First-principles data

| Crystal | Symmetry | observed | Theory | Result |
|---|---|---|---|---|
| hexagonal NbPd3 | P63/mmc, #194 | NbPd3 (I4/mmm): volume 15.01 Å³/atom (diffraction) | r²SCAN+SOC | volume 15.3 Å³/atom |
| tetragonal SrNiGa3 | I4mm, #107 | - | HSE06 hybrid DFT | density of states within about 0.2 eV of the Fermi level 0.373 states/eV per atom |